DFT results

crystal; symmetry; system; functional; remark; result; expt.
InGa3AsSb3; Cm; -; PET-MAD-S 1.6 (machine-learned potential); without LO-TO splitting; highest-frequency Γ mode without LO–TO splitting 173 1/cm; -
orthorhombic Ag₂AsOF₅; #44; -; evGW0@r²SCAN; -; theoretical smallest direct gap 5.144 eV; -
orthorhombic TiTaRu₂; #63; -; HISS; doubtful: the average over energy may be far from the value at the Fermi level itself, and can even change the other way; near-Fermi-level density of states (DOS, window half-width ≈ 0.2 eV) 0.388 states/eV per atom; -
kesterite CZTS; -; +1% uniaxial strain along [001]; DFT (PBEsol); doubtful: the gap is so narrow that the bands may be crossed or inverted; theoretical VBM–CBM gap 0.12 eV; -
Ir4NiAu; P4/mmm; -; DFT (PBEsol); -; K0 296 GPa; -
cubic NaLi₃Cl₃Br; #221; -; LDA (VWN); -; average electron effective mass 0.40 m₀; -
monoclinic Ga₂AlN₂Sb; #8; -; DFT (PBEsol); without LO-TO splitting; highest-frequency Γ mode without LO–TO splitting 708 1/cm; -
LaBiTiAlO6; R3; -; HSE06 hybrid DFT; -; E_form -2.74 eV/atom; -
RbKNaRhH6; P3m1; -; HISS+SOC; -; theoretical VBM–CBM gap 4.99 eV; -
hexagonal CoPd₅; #189; +0.75% biaxial strain in the (10-10) plane; MEAM (force field); without LO-TO splitting; highest-frequency Γ mode without LO–TO splitting 233 1/cm; -
trigonal In₂Ga₂STe₃; #156; -; HSE06+D3(BJ); -; average electron effective mass 0.13 m₀; -
tetragonal LaAuGa₆; #123; -1% biaxial strain in the (100) plane; r2SCAN meta-GGA; without LO-TO splitting; highest-frequency Γ mode without LO–TO splitting 255 1/cm; -
orthorhombic barium zincate; #63; -; r2SCAN meta-GGA; -; volume 15.5 Å3/atom; BaZnO2 (P3121): volume 17.00 Å³/atom (diffraction)
trigonal Cd₃Zn₃SeTe₅; #156; at 0.5 GPa; Stillinger-Weber (force field); without LO-TO splitting; highest-frequency Γ mode without LO–TO splitting 291 1/cm; -
rhombohedral In₃B₄P₆As; #160; -; r2SCAN meta-GGA; -; volume 17.5 Å3/atom; -
kesterite copper cadmium germanium selenide; -; -; DFT (PBEsol); -; E_form -0.30 eV/atom; -
tetragonal Sc₂CrN₃; #139; -; vdW-DF-C09; not the ground state; magnetic moment 0.46 μB/atom; -
monoclinic Ag₂CdGeTe₂Se₂; #5; -1.5% biaxial strain in the (100) plane; MS2; -; theoretical VBM–CBM gap 0.16 eV; -
tetragonal La₅Ag; #123; +3% biaxial strain in the (110) plane, other dimensions held; DFT (PBEsol); -; minimum optical phonon frequency ω_min at the Γ point (imaginary modes negative) 38.60 1/cm; -
monoclinic yttrium oxyfluoride; #14; -; DFT (PBEsol); -; volume 13.9 Å3/atom; YOF (R-3m): volume 13.10 Å³/atom (diffraction)
GeSiC; P3m1; at 12 GPa; DFT (PBEsol); -; minimum optical phonon frequency ω_min at the Γ point (imaginary modes negative) 64.79 1/cm; -
Ag2Al2SSe3; C2; +2.4% uniaxial strain along [100]; r2SCAN meta-GGA; -; theoretical VBM–CBM gap 1.92 eV; -
tetragonal MgVRu₂; #123; -; r2SCAN meta-GGA; -; E_form -0.28 eV/atom; -
tetragonal BeZn₃S₄; #115; -; DFT (PBEsol); -; average electron effective mass 0.22 m₀; -